Calculated properties

Task: estimate the vdW-DF-C09 result for HgZn2O3 (space group R3) (+1.2% biaxial strain in the (0001) plane).
Answer: energy relative to the unstrained cell 1.509 meV/atom and mean in-plane stress, positive in tension 1.429 GPa

Task: estimate the rev-vdW-DF2 result for AlPN2 (space group Pmma).
Answer: volume 11.8 Å³/atom

Q: What does PBE+U give for AgMnP2O7 (space group P2_1, No. 4)?
A: The largest spin moment on one atom is 3.950 μB.

Q: What does GGA-PBE give for FeCo2CSn (space group P4/mmm, No. 123) (shear strain of +2.25% between the [001] and [110] directions)?
A: The mean distance to the nearest neighbour is 2.085 Å, the shortest distance from Co to its first shell of neighbours is 1.922 Å and the longest distance from Co to its first shell of neighbours is 1.922 Å.

Task: estimate the PET-OMat-S (machine-learned potential) result for PdSi (space group Pm-3m, No. 221).
Answer: longitudinal speed of sound in a polycrystal 4.908 km/s, transverse speed of sound in a polycrystal 1.467 km/s and elastic Debye temperature 205.2 K

Task: estimate the PET-OMat-S (machine-learned potential) result for Mg2SnGeO6 (space group R3, No. 146).
Answer: lowest optical phonon at the zone centre (negative if imaginary) 195.8 cm⁻¹

Task: estimate the GGA-PBE result for Fe2PtNi (space group P2/m, No. 10).
Answer: net magnetic moment 1.59 μB/atom

When GaTe0.5Se0.5 (alloy, monoclinic, C2/m) is measured, the band gap is 1.8 eV (nanostructure, photoluminescence).
Task: estimate the PBE+D3(BJ) result for Ga2TeSe (space group P3m1, No. 156).
Answer: calculated smallest direct gap 0.184 eV

Q: What does GGA-PBE give for ScSn2BiO6 (space group Imm2, No. 44)?
A: The hole mass (harmonic mean over directions) is 0.922 m_e.

Q: What does PET-OMat-S (machine-learned potential) give for Li3As (space group P63/mmc)?
A: The elastic constant C44 is 21.41 GPa.

Task: estimate the PET-MAD-S 1.6 (machine-learned potential) result for CdBe2N2 (space group P-3m1, No. 164) (remark: without LO-TO splitting).
Answer: highest zone-center phonon frequency 698 cm-1

Q: What does PET-OMat-S (machine-learned potential) give for CrTiN2 (space group P4/mmm, No. 123)?
A: The lowest optical phonon at the zone centre (negative if imaginary) is 82.70 cm⁻¹.

Task: estimate the MACE-MPA-0 (machine-learned potential) result for CdHgZnSe3 (space group Imm2, No. 44) (uniaxial strain ε = -0.75% along [100]).
Answer: energy relative to the unstrained cell 0.220 meV/atom and uniaxial stress, positive in tension -0.332 GPa

Task: estimate the GGA-PBE result for YInGa2O6 (space group R3) (+2% biaxial strain in the (10-10) plane).
Answer: lattice constant c 14.53 Å, density 5.936 g/cm³, mean distance to the nearest neighbour 2.063 Å, shortest distance from Ga to its first shell of neighbours 1.994 Å, longest distance from Ga to its first shell of neighbours 2.192 Å and strain normal to the (10-10) plane -1.728 %

Task: estimate the r²SCAN result for Hf3SnO8 (space group P-4m2, No. 115) (under an applied pressure of 2 GPa).
Answer: mean electron effective mass 0.47 m_e

Task: estimate the MACE-MPA-0 (machine-learned potential) result for V3Sb2 (space group R-3m, No. 166) (under biaxial strain of +1% in the (0001) plane).
Answer: energy relative to the unstrained cell 2.247 meV/atom and mean in-plane stress, positive in tension 1.961 GPa

Q: What does GGA-PBE give for HfNi3B4 (space group P6_3/m, No. 176)?
A: The formation energy is -0.40 eV/atom.

Q: What does PBE+U give for TmVO4 (space group I4_1/amd, No. 141) (remark: 4f levels left out)?
A: The calculated gap between filled and empty bands at the mesh's k-points, which can be wider than the band gap (0 if under 0.1 eV) is 2.97 eV.

Task: estimate the LDA result for PbSiC2 (space group Pmm2, No. 25).
Answer: volume 14.8 Å³/atom

Task: estimate the LDA result for an atomically thin sheet of GeSe.
Answer: electron affinity 3.54 eV

Q: What does LDA give for a sheet of GeBiSbTe4 (+2% uniaxial strain in its plane, at right angles to a shortest lattice vector)?
A: The ionization energy is 5.23 eV.

Task: estimate the HSE06@PBE result for YOI (space group P4/nmm, No. 129) (keeping the BiOI lattice).
Answer: calculated smallest direct gap 4.672 eV

Experimentally, KF (Fm-3m) has a volume of 19.11 Å³/atom (diffraction).
Q: What does r²SCAN give for KF (space group Fm-3m)?
A: The volume is 18.8 Å³/atom.

Task: estimate the MACE-MPA-0 (machine-learned potential) result for GdTiO2S (space group P4/mmm, No. 123).
Answer: elastic constant C44 14.92 GPa and Poisson's ratio (Hill average) 0.359

Experimentally, KNbO3 (P4mm) has a volume of 12.98 Å³/atom (diffraction).
Task: estimate the SCAN result for cubic perovskite KNbO3.
Answer: volume 13.0 Å³/atom

Q: What does revTPSS give for NbAsP (space group Cm, No. 8) (remark: doubtful: the average over energy may be far from the value at the Fermi level itself, and can even change the other way)?
A: The density of states within about 0.4 eV of the Fermi level is 0.146 states/eV per atom.

Task: estimate the TPSS result for ScGa2AlN4 (space group P4mm) (remark: doubtful).
Answer: mean electron effective mass 0.27 m_e

Task: estimate the GGA-PBE result for HfZrO4 (space group Pban, No. 50) (remark: doubtful: it includes the strain energy of another functional's geometry).
Answer: energy relative to the P-4m2 order -1.813 meV/atom

Q: What does PET-OMat-S+D3(BJ) (machine-learned potential) give for Ga2SiTe (space group P3m1, No. 156) (remark: without LO-TO splitting)?
A: The highest zone-center phonon frequency is 370 cm-1.

Task: estimate the r²SCAN result for an atomically thin sheet of Sn2S3Se.
Answer: mean electron effective mass 0.36 m_e

Q: What does MACE-MPA-0+D3(BJ) (machine-learned potential) give for PbSiCl6 (space group P312, No. 149)?
A: The lowest optical phonon at the zone centre (negative if imaginary) is -38.81 cm⁻¹.

Task: estimate the GGA-PBE result for YInN2 (space group P4/mmm, No. 123) (under biaxial strain of +2% in the (001) plane).
Answer: volume 14.4 Å³/atom